| Crystal | Space group | System | Theory | Remark | Result | expt. |
|---|---|---|---|---|---|---|
| Cr2Ba3O8 | R-3m | r2SCAN+U relaxed structure | hybrid DFT (HSE06) | on the structure from r²SCAN+U | ion-clamped dielectric constant 3.72 | - |
| Ba2CuTeO6 | C2/m | - | DFT (LDA) | - | average volume per atom 13 Å³ per atom | Ba2CuTeO6 (I4/m): volume 13.50 Å³/atom (diffraction) |